First-principles data

Task: estimate the RPBE result for the (111) face of L12 InLa₃ in Pm-3m, no. 221.
Answer: RPBE ΔE_ads(*H) -0.67 eV, OH adsorption energy (RPBE) -1.98 eV and RPBE-calculated ΔE_ads(H) − ΔE_ads(OH) 1.31 eV

Q: What does r2SCAN+rVV10 give for K₂ZnTe₂ (potassium zinc telluride) in Ibam, no. 72?
A: The calculated minimum direct band gap is 2.51 eV.
In experiments on K2ZnTe2 (Ibam), the band gap is 3.0 eV (powder, optical).

Q: What does r2SCAN meta-GGA give for BaCdO₂ (barium cadmium oxide) in Pnma, no. 62?
A: The atomic volume is 16.9 Å³ per atom.
In the lab, it shows a volume of 16.86 Å³/atom (diffraction).

Task: estimate the r2SCAN meta-GGA result for the (321) face of V₆OsSi (vanadium osmium silicide) in Pm-3, no. 200.
Answer: vacuum work function 3.99 eV

Task: estimate the r2SCAN meta-GGA result for ThMn12-type Be₁₂Ti.
Answer: net magnetization 0.00 μ_B/atom

Q: What does HSE06 hybrid DFT give for CsCdAuS₂ (cesium cadmium gold sulfide) in Cmme, no. 67?
A: The calculated Eg is 3.08 eV.
Experimentally, CsCdAuS2 (orthorhombic) has a band gap of 3.06 eV.

Q: What does r2SCAN+U+rVV10 give for the (101) face of CrO₂ (chromium oxide) in Pnma, no. 62?
A: The vacuum work function is 6.60 eV.

Task: estimate the r2SCAN meta-GGA result for HfAg₂TeO₆ in R3, no. 146.
Answer: density 7.37 g cm⁻³, formation energy ΔEcp relative to the most competing phases 42 meV/atom and cohesion energy 4.72 eV atom⁻¹

Task: estimate the r2SCAN meta-GGA result for delta-Al₃Ni₂ in P-3m1, no. 164.
Answer: K0 146 GPa

Q: What does r2SCAN0 give for Sr₄HfO₆ (strontium hafnium oxide) in R-3c, no. 167?
A: The net magnetization is 0.00 μ_B/atom.

Q: What does r2SCAN meta-GGA give for CuAg₂SbTe₄ in I-42m, no. 121?
A: The calculated Eg is 0.00 eV.

Task: estimate the r2SCAN meta-GGA result for the Co-In compound Co₃In₇ in Im-3m, no. 229.
Answer: K0 75 GPa

Task: estimate the HSE06 hybrid DFT result for CuMg₃O₄ (copper magnesium oxide) in Pm-3m, no. 221.
Answer: maximum on-site magnetic moment 0.75 μ_B, net magnetization 0.00 T and energy gain of the FM state over the most stable alternative spin configuration -90 meV per magnetic atom

Task: estimate the r2SCAN meta-GGA result for Sr3CdO in P4/mmm.
Answer: density 4.58 g cm⁻³, formation energy ΔEcp relative to the most competing phases 36 meV/atom, cohesion energy 3.16 eV atom⁻¹ and DOS at the Fermi level 0.64 per eV per atom

Task: estimate the r2SCAN+rVV10 result for Zr₈ON₂ in C2/m, no. 12.
Answer: calculated Eg 0.00 eV

Q: What does r2SCAN meta-GGA give for the (11-2) face of Co₃AlSi₅ (cobalt aluminum silicide) in C2/c, no. 15 (spin-paired calculation)?
A: The surface energy σ is 1.66 J/m^2.

Task: estimate the r2SCAN meta-GGA result for the La-Ru-Sn compound La₂Ru₂Sn in C2/c, no. 15.
Answer: K0 89 GPa

Q: What does RPA on RPBE's orbitals, for r2SCAN+D4's lowest face give for HfTe₃ (hafnium telluride) in P2₁/m, no. 11?
A: The surface energy in the random phase approximation is 0.16 J/m^2.

Task: estimate the r2SCAN meta-GGA result for the Y-Ru-Sn compound YRu₄Sn₆ in I-42m, no. 121.
Answer: atomic volume 21.0 Å³ per atom

Q: What does r2SCAN meta-GGA give for the (201) face of Pd₆SnSb (palladium tin antimonide) in P4/mmm, no. 123?
A: The surface energy σ is 1.09 J/m^2.

Task: estimate the r2SCAN meta-GGA result for a neutral vacancy on the nitrogen sublattice in LaNbN₂ (lanthanum niobium nitride) in Pnma, no. 62.
Answer: M_tot(with vacancy) − M_tot(pristine) 0.00 μ_B

Task: estimate the r2SCANh result for Bi₁₅Sc₁₆GaO₄₈ (bismuth scandium gallium oxide) in R3, no. 146.
Answer: net magnetization 0.00 μ_B/atom

Task: estimate the r2SCAN+rVV10 result for the (001) face of Zr₃Te₂ (zirconium telluride) in I4/mmm, no. 139.
Answer: surface energy σ 0.23 J/m^2

Q: What does r2SCAN+rVV10 give for La₂YTe₄ (lanthanum yttrium telluride) in I-42d, no. 122?
A: The density is 6.71 g cm⁻³, the formation energy ΔEcp relative to the most competing phases is 52 meV/atom, the cohesion energy is 5.02 eV atom⁻¹ and the DOS at the Fermi level is 0.80 per eV per atom.

Task: estimate the r2SCAN meta-GGA result for Sc₂NiSi₃ (scandium nickel silicide) in P6/mmm, no. 191.
Answer: density 3.97 g cm⁻³, formation energy ΔEcp relative to the most competing phases 38 meV/atom, cohesion energy 5.22 eV atom⁻¹ and DOS at the Fermi level 0.40 per eV per atom

Task: estimate the r2SCAN+U+rVV10 result for MoMnTeO₆ in P2₁2₁2, no. 18.
Answer: calculated Eg 2.38 eV

Task: estimate the r2SCAN meta-GGA result for LaGeSbO₆ in P312, no. 149.
Answer: K0 154 GPa

Task: estimate the r2SCAN+rVV10 result for the (102) surface of CaNi2As2 in I4/mmm (no spin).
Answer: vacuum work function 4.30 eV

Task: estimate the Slack's formula on r2SCAN's elastic constants result for cubic Mg₂Ge.
Answer: phonon thermal conductivity at T = 300 K (Slack model) 48.4 W m-1 K-1
Measurements on it find a thermal conductivity of 13 W/(m K) (298 K, undoped).

Q: What does r2SCAN meta-GGA give for BeSiAsP in Cc, no. 9?
A: The high-frequency dielectric constant ε∞ (r2SCAN) is 9.19.

Task: estimate the r2SCAN+U result for Fe2Ge3O8 in P43212.
Answer: shear elastic modulus 45 GPa and elastic modulus (E) 123 GPa

Task: estimate the r2SCAN meta-GGA result for Zn₄TeS₃ in P-43m, no. 215.
Answer: net magnetization 0.00 μ_B/atom